[HSE12] tritin tetroxide (P2₁/c), Si_Sn center (3-fold site), 1 out of 12: calculated maximum gap around the Fermi energy = 2.058 eV, calculated HOMO-LUMO energy gap ΔE_HL = 2.058 eV [experimental value: Sn3O4 (P21/c): band gap = 2.46 eV (powder, nanostructure, UV-vis diffuse reflectance)]
[r2SCAN] Sc-Ag-Cu-Al compound Sc₄AgCu₂Al (R3̄m), neutral V_Al center, relative to the pure elements, supercell of 32 atoms: energy of formation = 1.78 eV
[r2SCAN] Pd-Ag compound PdAg₁₅ (P6̄m2), neutral Agᵢ center, 32 atoms/cell: greatest distance moved by any host atom = 0.574 Å
[rVV10] PdTeO₃ (P2₁/m), atomically thin sheet, 2 layers thick: ionization energy = 4.72 eV
[PET-MAD-S 1.6+D3(BJ) (machine-learned potential)] Fr₂NaAsBr₆ (Fm3̄m): longitudinal sound velocity v_l (polycrystalline) = 2.842 km/s, transverse acoustic velocity v_T in polycrystalline form = 1.587 km/s, elastic Debye temperature θ_D = 163.6 K
[PBEsol] (010)-oriented double perovskite MgNd₂TiO₆ surface, film thickness 8.4 Å: EA = 4.07 eV
[rev-vdW-DF2] In2Al2SSe3 (Pm): harmonic mean of the directional hole effective masses = 0.316 mₑ, Voigt–Reuss–Hill shear modulus = 16.19 GPa, VRH Young's modulus = 40.59 GPa, Γ-point frequency of the computational cell's topmost phonon branch = 376.5 1/cm, Poisson's ratio (Voigt–Reuss–Hill average) = 0.253
[r2SCAN] scandium tin nitride (Sc₂SnN) (P6₃/mmc), (112̄0) surface, film thickness 6.5 Å: density of states N(E) averaged over approximately E_F ± 0.2 eV = 0.674 states/eV per atom
[HSE06] Sr-Zn-Al compound Sr₂ZnAl₃ (Cm): density of states N(E) averaged over approximately E_F ± 0.2 eV = 0.333 states/eV per atom
[HSE06] SnGe₄Se₃Te₂ (Cm), neutral Sn_Te center (3-fold site), 30 atoms/cell: calculated maximum gap around the Fermi energy = 0.351 eV, calculated HOMO-LUMO energy gap ΔE_HL = 0.000 eV
[PET-OMat-S (machine-learned potential)] Ca2LaAgF8 (I4/mmm), neutral Ca vacancy, 24-atom cell, from the pure elements: energy of formation = 10.03 eV
[r2SCAN+SOC] Rh-Ni compound Rh₈Ni (I4/mmm), (001) surface, film thickness 7.5 Å (remark: doubtful: it includes the strain energy of another functional's geometry): surface energy σ = 2.62 J/m2
[r2SCAN+rVV10] silver chromium bromide (Ag₂CrBr₆) (R3̄), atomically thin sheet, 1 layer thick: formation energy from the elements = -0.79 eV per atom
[HISS] cesium ruthenium oxide (Cs₄RuO₄) (I4/m), (100) surface, film thickness 8.5 Å (remark: not the ground state): calculated band gap = 2.23 eV
[r2SCAN] La-Pd compound La₃Pd₄ (R3̄), neutral Oᵢ center, supercell of 28 atoms, under palladium-rich conditions: energy of formation = -3.88 eV
[PBEsol] ruthenium iridium silicide (Ru₂IrSi₃) (P4/mmm), (101) surface, film thickness 8.4 Å: density of states N(E) averaged over approximately E_F ± 0.2 eV = 0.450 states/eV per atom
[HSE06] gold tin antimonide (Au₂SnSb₂) (R3̄m), (0001) surface, film thickness 8.0 Å: vacuum work function = 4.40 eV
[r2SCAN] Hf-V-Zn compound Hf₂VZn (P4/mmm), (110) surface, film thickness 11.6 Å: density of states N(E) averaged over approximately E_F ± 0.2 eV = 1.352 states/eV per atom
[HSE06] ordered Cd₀.₅Zn₀.₅O (I4̄2d), Cu_Zn center, 1 out of 8: calculated maximum gap around the Fermi energy = 1.257 eV, calculated HOMO-LUMO energy gap ΔE_HL = 1.257 eV, net μ_spin per cell = 1 μ_B, maximum local spin moment = 0.786 μ_B
[LDA] Fe-Co-Al compound FeCoAl₂ (Pmma), Sn_Al center (next to 2 Co and 6 Fe), 1 out of 16 (remark: doubtful: it includes the strain energy of another functional's geometry): substitution energy E_sub = 2.55 eV
[SG4] Pd-Tl compound PdTl₂ (I4/mcm), (101) surface, film thickness 8.7 Å: vacuum work function = 3.80 eV
[r2SCAN] (010)-oriented manganese gallate surface (C2/m), film thickness 7.5 Å (remark: not the ground state): EA = 3.64 eV
[r2SCAN+D3(BJ)] Mg2V2O7 (C2/m) (remark: doubtful): electron effective mass m* = 2.33 mₑ
[HSE06] ordered Zr₀.₃₇₅Ti₀.₆₂₅N (F222), P_N center (site 2 of 5), 1 out of 16: substitution energy E_sub = 3.62 eV
[r2SCAN] Ti3SiO8 (Pm), V substituting for Ti (site 3 of 3), 1 in 6: substitution energy E_sub = 2.43 eV
[r2SCAN+SOC] TiSi₃TaC₅ (P3m1), neutral V_C center (site 1 of 5), 40 atoms/cell: density of states N(E) averaged over approximately E_F ± 0.4 eV = 0.184 states/eV per atom
[MACE-MPA-0 (machine-learned potential)] Co-Pd-Ni compound Co₃PdNi₂ (P3m1): lowest q = 0 optical phonon frequency ν_opt (minus sign if imaginary) = 72.93 1/cm
[r2SCAN+rVV10] Y-Pd-In-Al compound Y₃PdIn₂Al₃ (P31m), neutral Hᵢ center, relative to the pure elements, supercell of 27 atoms: energy of formation = 0.00 eV
[LDA] ordered AuBr₀.₅I₀.₅, atomically thin sheet (remark: doubtful): EA = 3.21 eV
[r2SCAN+rVV10] SrNi4In2 (I4/mcm): density of states N(E) averaged over approximately E_F ± 0.4 eV = 0.868 states/eV per atom
[LDA] Cs-Tl-Bi compound Cs₄TlBi₃ (Pmm2), neutral Fᵢ center, relative to the pure elements, supercell of 32 atoms: energy of formation = -4.46 eV
[rVV10] Au-Cu-Zn compound AuCu₂Zn (Pmm2), (110) surface, film thickness 10.8 Å (remark: doubtful: it includes the strain energy of another functional's geometry): surface energy σ = 1.07 J/m2